First-principles data

* PdSn4 (space group Ccce): DFT-PBE volume 24.9 A^3/atom [experiment: volume 23.55 Å³/atom (diffraction)]
* VNICl3 (space group P-1): r2SCAN+rVV10 volume 25.7 A^3/atom
* TaIrSb (space group Pnma): DFT-PBE volume 17.8 A^3/atom
* CsZn2(BO3)F2 (space group R32): hybrid DFT (HSE06) volume 18.4 A^3/atom
* Cs2CdSe2 (space group Ibam): r2SCAN+rVV10 volume 37.8 A^3/atom
* EuB2O3F2 (space group P321): r2SCAN+rVV10 volume 9.5 A^3/atom
* MnNiAs (space group Cmc2_1): DFT (r2SCAN) volume 14.0 A^3/atom
* ZrAl2 (space group Fd-3m): DFT (r2SCAN) volume 17.6 A^3/atom
* Th3GeO8 (space group I-42m): DFT (r2SCAN) volume 14.2 A^3/atom
* Rb2Na4Te3 (space group I4/mmm): DFT (r2SCAN) volume 35.7 A^3/atom
* Sr2MnRuO6 (space group I4/m): DFT (r2SCAN) volume 11.8 A^3/atom
* Sc3Ni20B6 (space group Fm-3m): DFT (r2SCAN) volume 10.1 A^3/atom
* Na2Zn2W3O12 (space group P1): DFT (r2SCAN) volume 15.0 A^3/atom
* Ta5W3PdSe (space group P4/nmm): DFT-PBE volume 17.8 A^3/atom
* Sn2P2Se6 (space group C2/m): optB86b-vdW volume 28.1 A^3/atom [experiment: Sn2P2Se6 (P21/c): volume 25.23 Å³/atom (diffraction)]
* MgMn2N2 (space group C2/m): r2SCAN+rVV10 volume 10.7 A^3/atom
* HgAu2S2 (space group P2_12_12_1): r2SCAN+rVV10 volume 22.8 A^3/atom
* Th2Co15Cu2 (space group R-3m): DFT-PBE volume 13.1 A^3/atom
* TiBe (space group Pm-3m): DFT (r2SCAN) volume 12.6 A^3/atom
* Fe2CuGe2 (space group Pmma): DFT-PBE volume 13.4 A^3/atom [experiment: volume 13.39 Å³/atom (diffraction)]
* Tl2PbCdSe4 (space group P3m1): r2SCAN+rVV10 volume 30.3 A^3/atom
* SiCl3 (space group C2/m): r2SCAN+D4 volume 29.1 A^3/atom
* Heusler Cu2ZrAl (space group Fm-3m): DFT-PBE volume 15.3 A^3/atom
* FeCr3O6 (space group R-3): r2SCAN+U volume 9.8 A^3/atom
* Mo2NiC2 (space group I4/mmm): DFT (r2SCAN) volume 10.9 A^3/atom
* Hf5FeTe2 (space group I4/mcm): r2SCAN+rVV10 volume 20.2 A^3/atom
* Ag5CuPt2O8 (space group P2/m): DFT (r2SCAN) volume 13.5 A^3/atom
* K2Mn2V9O17 (space group P2_1/m): r2SCAN+U volume 12.2 A^3/atom
* CsI (space group P6_3/mmc): DFT-PBE volume 162.6 A^3/atom [experiment: CsI (Pm-3m): volume 47.62 Å³/atom (diffraction)]
* BaAl2Te4 (space group P4/nbm): DFT (r2SCAN) volume 36.0 A^3/atom [experiment: volume 34.77 Å³/atom (diffraction)]
* CrBr2F2 (space group Cmmm): r2SCAN+rVV10 volume 19.5 A^3/atom
* BTeOF7 (space group P-1): r2SCAN+D4 volume 13.7 A^3/atom